Computed values

According to PET-OMat-S (machine-learned potential), VSiC2 (Pm) has a volume per atom of 9.8 Å³ per atom. According to PET-OMAD-S (machine-learned potential), PbGeO3 (Cm) (+1% uniaxial strain along [100]) has a volume per atom of 15.3 Å³ per atom. Measurements on unstrained PbGeO3 (R-3) find a volume of 17.08 Å³/atom (293 K, diffraction). According to rev-vdW-DF2, hexagonal Se4TaW (No. 187) (ε_biax = +0.5% in the (0001) plane) has a volume per atom of 21.5 Å³ per atom. At the PBEsol level, rutile O2Ti (under an applied pressure of 5 GPa) shows a volume per atom of 10.2 Å³ per atom. Experimentally, O2Ti (P42/mnm) at ambient pressure has a volume of 10.39 Å³/atom (300 K, diffraction). According to LDA, CuPt-ordered In0.5Ga0.5Sb (ε_biax = -1% in the (0001) plane) has a volume per atom of 30.3 Å³ per atom. At the LDA level, ZrW (Cmmm) shows a volume per atom of 17.5 Å³ per atom. According to MACE-MPA-0 (machine-learned potential), InGaAsSb (R3m) (+1.2% biaxial strain in the (0001) plane) has a volume per atom of 30.7 Å³ per atom. According to optB88-vdW, Cs2HgInBr6 (P4/mmm) has a volume per atom of 35.1 Å³ per atom. At the PBEsol level, cubic HgPd2Sb (No. 225) shows a volume per atom of 18.2 Å³ per atom. According to CHGNet 0.3.0 (machine-learned potential), trigonal AsCd2Cl (No. 156) (ε_biax = -2.4% in the (0001) plane) has a volume per atom of 31.0 Å³ per atom. According to r2SCAN, tetragonal HfO8SiSnTi (No. 119) has a volume per atom of 11.4 Å³ per atom. According to PBE, tetragonal BaO9Pb2Sn3 (No. 123) (ε_biax = +3% in the (001) plane) has a volume per atom of 14.9 Å³ per atom. At the PBEsol level, monoclinic MnN2Si (No. 8) (uniaxially strained by -4.5% along [001]) shows a volume per atom of 9.2 Å³ per atom. Experimentally, unstrained MnN2Si (Pna21) has a volume of 10.89 Å³/atom (diffraction). According to rev-vdW-DF2, rhombohedral AgClLaN (No. 160) has a volume per atom of 20.3 Å³ per atom. According to PBE, MoP (P-6m2) has a volume per atom of 14.6 Å³ per atom. In experiments on it, the volume is 14.35 Å³/atom (diffraction). According to PBEsol, rhombohedral Ga4PbSi (No. 160) (uniaxially strained by +2% along [0001]) has a volume per atom of 20.9 Å³ per atom. According to PET-OMAD-S (machine-learned potential), monoclinic AsGa4P2Sb (No. 8) (ε_biax = +2.4% in the (001) plane) has a volume per atom of 23.3 Å³ per atom. According to PBE, monoclinic Nb3Sc (No. 10) has a volume per atom of 19.1 Å³ per atom. According to PET-OMat-S (machine-learned potential), tetragonal Ga2NiTe4 (No. 111) has a volume per atom of 29.7 Å³ per atom. At the GFN1-xTB (tight binding) level, monoclinic Co4NiSi10 (No. 12) shows a volume per atom of 13.8 Å³ per atom. According to PET-MAD-S 1.6+D3(BJ) (machine-learned potential), 10H-SZn (uniaxially strained by -0.5% along [11-20]) has a volume per atom of 19.2 Å³ per atom. Experimentally, unstrained SZn (10-layer polytype, P63mc) has a volume of 19.76 Å³/atom (diffraction). According to PET-MAD-S 1.6 (machine-learned potential), ZrSiS (P4/nmm) has a volume per atom of 17.1 Å³ per atom. Measurements on it find a volume of 16.95 Å³/atom (diffraction). According to LDA, Au (Fm-3m) has a volume per atom of 16.8 Å³ per atom. As measured, Au (Fm-3m) has a volume of 16.96 Å³/atom (diffraction). According to vdW-DF-cx, trigonal AgCoGa (No. 156) (treated as non-magnetic) has a volume per atom of 14.1 Å³ per atom. According to optB86b-vdW, CsCl-type AgLi has a volume per atom of 15.5 Å³ per atom. Experiment gives it a volume of 15.90 Å³/atom (diffraction). At the PBEsol level, monoclinic GeMoSi3W (No. 8) (ε_biax = +2% in the (001) plane) shows a volume per atom of 14.1 Å³ per atom. According to MACE-MPA-0 (machine-learned potential), trigonal O3ScY (No. 156) has a volume per atom of 12.7 Å³ per atom. According to PET-OMAD-S (machine-learned potential), LaLi2AlO4 (C2/m) (at 10 GPa) has a volume per atom of 11.0 Å³ per atom. According to PBE, tetragonal AlTi (No. 129) has a volume per atom of 16.5 Å³ per atom. According to PBEsol, tetragonal Fe3Mn3Sn2 (No. 99) has a volume per atom of 13.3 Å³ per atom. At the PBE level, rhombohedral AlFe3O6 (No. 146) shows a volume per atom of 9.8 Å³ per atom. At the rev-vdW-DF2 level, trigonal C3Ge3Sn2 (No. 156) (under an applied pressure of 4 GPa) shows a volume per atom of 15.5 Å³ per atom.